Benchmark for C12H12Cl4N2Pd (P-1)

### Volume
| source | value | notes |
|---|---|---|
| r²SCAN+D3(BJ) | 11.38 Å³/atom | calculated |
| rVV10 | 11.48 Å³/atom | calculated |
| r²SCAN+rVV10 | 11.26 Å³/atom | calculated |
| PET-OMat-S+D3(BJ) (machine-learned potential) | 11.36 Å³/atom | calculated |
| lab | 11.74 Å³/atom | 193 K, diffraction |